According to GGA-PBE, CuPt-ordered GaInSb2 has a cell length a of 4.543 Å, a cell parameter along the c axis of 22.29 Å, a crystallographic density Dx of 5.353 g cm⁻³, a mean distance to the closest neighbouring atom of 2.739 Å and a shortest nearest-neighbor distance of 2.690 Å.

At the r²SCAN level, V(Se)^{0} in AsSSe2Tl3 in Cm, #8 (28-site supercell, all Δμ = 0 relative to the elemental phases) (remark: doubtful: it includes the strain energy of another functional's geometry) shows a formation energy E_f of 1.68 eV.

At the r2SCAN+rVV10 level, Cd(Ga) (site 2 of 2) in GaLu3O6 in R-3, #148 (on 1 of 4 sublattice sites) (remark: doubtful: it includes the strain energy of another functional's geometry) shows a ΔE_sub of 4.54 eV.

At the r2SCAN+D3(BJ) level, a sheet of ZrSn2S6 in C2/m (1 layer) shows an ionization potential of 6.97 eV.

According to LDA, Ge3N8Si3 in C2, #5 has a computed largest Eg near the Fermi energy of 2.822 eV and a computed energy gap between occupied and unoccupied states of 2.822 eV.

At the r²SCAN level, O(i)^{0} in Cd5S4Se in R3m, #160 (30-site supercell, all Δμ = 0 relative to the elemental phases) shows a formation energy E_f of 0.13 eV.

According to AM05, Co2Pd in Immm, #71 has a near-Fermi-level density of states (DOS, window half-width ≈ 0.4 eV) of 1.097 states/eV per atom, a spin polarization around the Fermi energy of -68.25 % and a largest atomic spin magnetic moment of 1.758 μB.

At the GGA-PBEsol level, N2NbTa (11-20) in P-6m2, #187 (slab thickness = 7.4 Å) shows a mean distance to the closest neighbouring atom of 2.090 Å, an extent of the slab's atomic coordinates along the surface normal of 5.859 Å and a shortest nearest-neighbor distance of 1.998 Å.

At the GGA-PBEsol level, Cu (110) (slab thickness = 8.8 Å) shows a near-Fermi-level density of states (DOS, window half-width ≈ 0.2 eV) of 0.288 states/eV per atom.

At the GGA-PBEsol level, Sb(Si) (site 3 of 4) in Ge2Si in P3m1, #156 (on 1 of 12 sublattice sites) shows a cell length a of 3.991 Å, a cell parameter along the c axis of 19.49 Å, an average nearest-neighbor distance at the 4-coordinate dopant site of 2.642 Å and a ΔV/V (per-atom volumes) of 2.185 %.

At the GGA-PBE level, the (001) surface of rock-salt ZrN in Fm-3m (4.6 Å film) shows a near-Fermi-level density of states (DOS, window half-width ≈ 0.2 eV) of 0.491 states/eV per atom.

According to MS2, HfN3Ti2 in P-3m1, #164 (remark: doubtful: it includes the strain energy of another functional's geometry) has a formation energy from the elements of -1.78 eV/atom.

According to PBE+D3(BJ), V(Te)^{0} (site 2 of 3) in Mo4S4SeTe3 in P3m1, #156 (36-site supercell, all Δμ = 0 relative to the elemental phases) has a formation energy E_f of 1.85 eV.

At the SevenNet-l3i5+D3(BJ) (machine-learned potential) level, InAlO3 in Imma shows a G_VRH of 101.9 GPa, a Young's modulus (Voigt–Reuss–Hill average) of 257.6 GPa, a highest Gamma-point phonon wavenumber of the calculated cell of 732.3 cm-1, a Voigt-Reuss-Hill Poisson ratio ν_VRH of 0.264, a polycrystalline P-wave velocity of 7.126 km s⁻¹ and a transverse elastic wave velocity in the polycrystal of 4.034 km s⁻¹.

At the r²SCAN level, GeLuNbO8Si in I-4m2, #119 shows a V/N of 11.3 Å³/atom.

According to HSE06@PBE, wurtzite CdTe (10-10) (slab thickness = 8.1 Å) has an electron affinity (EA) of 3.75 eV. In the lab, CdTe (F-43m) shows an electron affinity of 4.28 eV.